Simulation summary

theta-Al2O3 (space group C2/m), (100) surface, 5.8 Å film by LDA => surface energy γ 0.9 J/m²; vs experimental value: Al2O3 (phase not stated): mean surface energy 0.905 J/m² (face)
monoclinic YIn2Cu3O6 (010) surface (space group No. 12), 15.2 Å thick film by MACE-MPA-0 (machine-learned potential) => surface energy γ 0.8 J/m²
stishovite (SiO2) (space group No. 136), (001) surface plane, 6.7 Å thick film by r2SCAN+D4 => theoretical VBM–CBM gap 3.0 eV; vs experimental value: bulk SiO2 (P42/mnm): optical gap 8.75 eV (single crystal, 290 K, optical absorption threshold)
orthorhombic CoSbO4 (space group No. 74) by HSE03 => theoretical minimum vertical band gap 3.408 eV
CaBe2Ge2 (space group P4/nmm), (100) surface, 3.9 Å film by LDA (remark: doubtful) => DOS within ~0.2 eV of E_F 0.373 states/eV per atom
zinc-blende AlP (space group No. 216) by CHGNet 0.3.0 (machine-learned potential) => average volume per atom 21 Å3/atom
trigonal Sc2InN3 (space group No. 164) by PBE (remark: doubtful: it includes the strain energy of another functional's geometry) => formation energy -1.2 eV/atom
Au2CuSn3 (space group P-3m1), (10-10) surface, 7.4 Å film by PBEsol => mean nearest-neighbour distance 2.663 angstrom, film thickness measured between the outermost atomic centers 5.963 angstrom, minimum distance between any two atoms 2.599 angstrom
orthorhombic SrPbHfTiO6 (space group No. 47) by r2SCAN+rVV10 => formation energy -3.1 eV/atom
trigonal TiSnSe (11-20) surface (space group No. 156), 5.0 Å thick film by LDA => DOS within ~0.2 eV of E_F 1.030 states/eV per atom
HfSn3Se8 (space group R-3m) by PBE (remark: doubtful) => DOS within ~0.4 eV of E_F 0.252 states/eV per atom
NiFe (space group R-3m), (10-10) surface, 5.0 Å film by LDA => vacuum work function 4.6 eV
tetragonal Zr2Rh (101) surface (space group No. 140), 6.3 Å thick film by r2SCAN => mean nearest-neighbour distance 2.655 angstrom, film thickness measured between the outermost atomic centers 4.669 angstrom, minimum distance between any two atoms 2.616 angstrom
tetragonal Ir5Sn7 (space group No. 107) by PBE (remark: doubtful) => DOS within ~0.4 eV of E_F 0.370 states/eV per atom
WMoN (space group P2/m) by RPBE (remark: doubtful: it includes the strain energy of another functional's geometry) => formation energy -0.1 eV/atom
NaNCO (space group R3m), (11-20) surface, 3.5 Å film by r2SCAN => surface energy γ 0.2 J/m²
monoclinic Ga3NPAs (space group No. 8), S replacing As (S_{As}), dopant: S, 16.7% by PBEsol => DOS within ~0.4 eV of E_F 0.082 states/eV per atom
PbSn2SSe2 (space group P3m1) by LDA => G_H 35.89 GPa, VRH Young's modulus 89.92 GPa, elastic modulus C11 106.7 GPa, elastic modulus C12 30.33 GPa, elastic modulus C13 45.86 GPa, elastic modulus C33 88.37 GPa
monoclinic Mn2Fe2Co (110) surface (space group No. 12), 11.1 Å thick film by PBEsol => DOS within ~0.2 eV of E_F 1.417 states/eV per atom, spin polarisation in the vicinity of the Fermi level 15.13 %, maximum atom-resolved spin moment 2.475 μ_B
ordered GaSe0.5S0.5, neutral S-on-Se antisite (S_{Se}) in a sheet, supercell of 32 atoms by HSE06 => theoretical largest spacing between adjacent energy levels near the Fermi level 3.193 eV, theoretical energy gap between occupied and unoccupied states 3.193 eV
3R-NbS2 (space group R3m), sheet, 2 layers by PBE+D3(BJ) => vacuum work function 6.1 eV
rock-salt SrO (001) surface (space group No. 225), 15.6 Å thick film by rigid-ion Morse (force field) => surface energy γ 0.6 J/m²
monoclinic ordered Ge1.5Si1.5N4 (space group No. 6), Se replacing N (Se_{N}) (site 6 of 8), 1 of 16 replaced by PBE => lattice constant a 8.088 angstrom, cell parameter along the b axis 3.024 angstrom, c-axis length 7.792 angstrom, ⟨d⟩ from the doped site to its 3 NNs 2.431 angstrom
MoGeSi (space group I4mm), Mn substituting for Mo, 1 in 9 by PBEsol => DOS within ~0.4 eV of E_F 0.225 states/eV per atom, spin polarisation in the vicinity of the Fermi level 12.54 %, total spin magnetic moment of the cell 0.630 μ_B, maximum atom-resolved spin moment 0.613 μ_B